Computed values

1. Ca2Mg3Al (space group R-3m, No. 166): GGA-PBEsol bulk elastic modulus 36 GPa
2. RbNa2BN2 (space group I4/mmm, No. 139): GGA-PBEsol lowest zone-center optical phonon frequency (negative if imaginary) 77.46 cm^-1, average high-frequency dielectric constant 3.375, κ_l,avg (300 K) 2.834 W m⁻¹ K⁻¹, κ_lat ⊥ c at 300 K 3.089 W m⁻¹ K⁻¹, κ_L,c(300 K) 2.326 W m⁻¹ K⁻¹, isotropic average of the lattice thermal conductivity tensor at 300 K in the absence of isotopic disorder 2.835 W m⁻¹ K⁻¹
3. sodium hydroselenide (NaHSe) (space group R-3m, No. 166): r²SCAN (remark: doubtful) harmonic average of the effective mass of holes over crystal directions 0.705 m₀
4. Na2Al2SeS3 (space group P1, No. 1): MVS m_e* 0.32 m₀
5. Ca2LaAlN (space group P4/mmm): HISS lowest zone-center optical phonon frequency (negative if imaginary) 66.72 cm^-1
6. HfPt (space group P2_1/m, No. 11): MACE-MPA-0 (machine-learned potential) volume per atom 18.9 Å3/atom [observed: HfPt (Pm-3m): volume = 16.85 Å³/atom (diffraction)]
7. hexagonal MnCoGe: LDA volume per atom 11.4 Å3/atom
8. Ti2TaNi (space group P4/mmm, No. 123), on the lattice of Ti2MoNi: GGA-PBEsol lowest zone-center optical phonon frequency (negative if imaginary) 145.3 cm^-1
9. TiAu4 (space group I4/m, No. 87), +1.5% uniaxial strain along [100], other dimensions held: r²SCAN theoretical band gap E_g 0.00 eV
10. Zn5AgSi (space group P4/mmm): r²SCAN electrical resistivity at 300 K 11.3 micro-ohm cm
11. zinc-blende GeC (space group F-43m): r²SCAN κ_l,avg (300 K) 270.7 W m⁻¹ K⁻¹, isotropic average of the lattice thermal conductivity tensor at 300 K in the absence of isotopic disorder 1110 W m⁻¹ K⁻¹
12. Cs3KAu4 (space group Pm-3m, No. 221): GGA-PBEsol lowest zone-center optical phonon frequency (negative if imaginary) 12.35 cm^-1, average high-frequency dielectric constant 4.245, orientationally averaged refractive index in the long-wavelength limit 2.060, birefringence n_∥ − n_⊥ relative to the optic axis 0.000
13. Mg2Pd3Sn2 (space group R3m): r²SCAN unit-cell edge length a 4.514 Å, c 21.90 Å, mass per unit volume 7.801 g/cm^3, average distance from each atom to its closest neighbor 2.725 Å
14. Al4PAs2Sb (space group R3m, No. 160): HLE16 m_e* 0.16 m₀
15. Ba2TlInSb2 (space group Cm, No. 8): PET-OMat-S+D3(BJ) (machine-learned potential) shear sound speed (polycrystalline) 1.589 km/s, θ_D from the mean sound velocity 157.2 K
16. monoclinic disilver carbonate, +1.5% biaxial strain in the (010) plane: HSE lowest zone-center optical phonon frequency (negative if imaginary) 14.35 cm^-1